DFT (r2SCAN) gives CuRuSr$_{2}$Zn$_{6}$ (C2/m) a shortest distance from Sr to its first shell of neighbours of 3.355 Å and a longest distance from Sr to its first shell of neighbours of 4.276 Å.
HSE06+D3(BJ) gives CaSbSe$_{3}$ (R$\bar{3}$) a computed smallest direct gap of 2.289 eV.
PBEsol+DMFT gives Co2Se3 (P21/m) a computed band gap of 0.0 eV.
DFT (LDA) gives PtNi2CuAl4 (P4mm) (remark: doubtful: it includes the strain energy of another functional's geometry) a formation energy of -0.6 eV per atom.
hybrid DFT (HSE06) predicts that AgCuPbY (F$\bar{4}$3m) has a density of states within about 0.2 eV of the Fermi level of 0.247 states/eV per atom and a mean Fermi velocity of 10.54 10⁵ m/s.
WC predicts that SrMgS2O8 (R-3) (remark: doubtful: it includes the strain energy of another functional's geometry) has a formation energy of -2.1 eV per atom.
M06 predicts that As$_{3}$I$_{2}$NaO$_{4}$ (Amm2) (2 GPa) has a computed smallest direct gap of 2.594 eV.
DFT-PBEsol gives Bi$_{6}$LuY$_{5}$ (C2/m) a computed band gap of 0.0 eV.
MACE-MPA-0 (machine-learned potential) predicts that Ge2PN3 (P21) has a volume of 13 Å³ per atom.
BLYP predicts that Cu$_{4}$MgZr (F$\bar{4}$3m) has a formation energy of -0.2 eV per atom.
hybrid DFT (HSE06) predicts that CsSe3 (P-1) has a computed band gap of 1.8 eV.
hybrid DFT (HSE06) predicts that AsCa$_{2}$PPbSn (P4mm) (biaxial ε$_{∥}$ = +2%, (001) plane) has a volume of 28 Å³ per atom.
HISS predicts that ScB2C (Pmma) has a density of states within about 0.2 eV of the Fermi level of 0.199 states/eV per atom.
LDA (VWN)+U predicts that S$_{8}$TiVZr$_{2}$ (P$\bar{3}$m1) (1 GPa) has a net magnetic moment of 0.1 μB per atom.
SevenNet-l3i5 (machine-learned potential) predicts that Ca$_{3}$F$_{2}$Sn (Cmcm) has a bulk modulus of 44 GPa.
hybrid DFT (HSE06) predicts that B$_{4}$Mg (Pnma) (biaxial ε$_{∥}$ = +2.4%, (100) plane) has a lattice constant a of 5.345 Å, a lattice constant b of 4.478 Å, a lattice constant c of 7.583 Å, a density of 2.472 g/cm³, a mean distance to the nearest neighbour of 1.861 Å and a shortest distance from B to its first shell of neighbours of 1.720 Å. In experiments on B4Mg (Pnma), a = 5.464, b = 4.428, c = 7.472 Å (diffraction, on the paper's own axes). In experiments on unstrained B4Mg (Pnma), the density is 2.495 g/cm³ (pycnometry).
DFT-PBEsol gives AgLaNi$_{4}$ (F$\bar{4}$3m) a formation energy of -0.2 eV per atom.
DFT-PBEsol predicts that MoNi$_{4}$ (R$\bar{3}$m) has a net magnetic moment of 0.3 μB per atom.
SevenNet-l3i5 (machine-learned potential) gives Co$_{2}$MnPdRu$_{2}$ (P4mm) (remark: not the ground state) a volume of 12 Å³ per atom.
mBEEF gives WTa2S4Se2 (P3m1) (remark: doubtful: it includes the strain energy of another functional's geometry) a formation energy of -0.8 eV per atom.
hybrid DFT (HSE06) predicts that Li$_{2}$SeTa$_{2}$Te$_{3}$ (P3m1) has a mean electron effective mass of 0.40 electron masses.
DFT-PBEsol predicts that H$_{6}$IrY (R$\bar{3}$m) has a hole mass (harmonic mean over directions) of 0.267 m_e.
DFT-PBEsol gives Ag$_{4}$Au$_{5}$Sb (P3m1) a volume of 20 Å³ per atom.
hybrid DFT (HSE06) gives AlAs$_{2}$Ga$_{3}$P$_{2}$ (Fmm2) (biaxial ε$_{∥}$ = +1%, (100) plane) a computed band gap of 1.9 eV.
PET-OMat-S (machine-learned potential) predicts that Cu4P6N12O (I-43m) has a bulk modulus of 143 GPa.
r2SCAN+SOC predicts that GeLa$_{6}$S$_{2}$Te$_{3}$ (C2/m) has a density of states within about 0.4 eV of the Fermi level of 0.459 states/eV per atom.
hybrid DFT (HSE06) gives IrRu$_{7}$ (I4/mmm) a density of states within about 0.2 eV of the Fermi level of 0.683 states/eV per atom.
rev-vdW-DF2 predicts that Hf$_{2}$S$_{4}$Se$_{2}$W (Cm) has a mean distance from the W site to its 6 nearest neighbours of 2.480 Å.
optB86b-vdW predicts that BiRh$_{4}$Zn$_{3}$ (I4/mmm) has a computed band gap of 0.0 eV.
SevenNet-0 (machine-learned potential) predicts that TiNiSn (F-43m) (on the lattice of ZrNiSn) has a shear modulus (Hill average) of 22.66 GPa, a Young's modulus (Hill average) of 61.59 GPa, an elastic constant C11 of 105.0 GPa, an elastic constant C12 of 56.68 GPa, an elastic constant C44 of 21.71 GPa and a Poisson's ratio (Hill average) of 0.359. Experimentally, unstrained TiNiSn (half-Heusler, F-43m) has a shear modulus of 67.5 GPa (isotropic polycrystal, printed as c44, RUS), a Young's modulus of 171.6 GPa (polycrystal, hot-pressed, RUS) and a Poisson's ratio of 0.271 (polycrystal, hot-pressed).
DFT-PBEsol predicts that Ag$_{4}$CaMg$_{2}$Sr (Pmm2) has a volume of 23 Å³ per atom.
DFT (r2SCAN) predicts that Ag$_{2}$F$_{14}$Hf$_{2}$Zn (C2/m) has a volume of 14 Å³ per atom.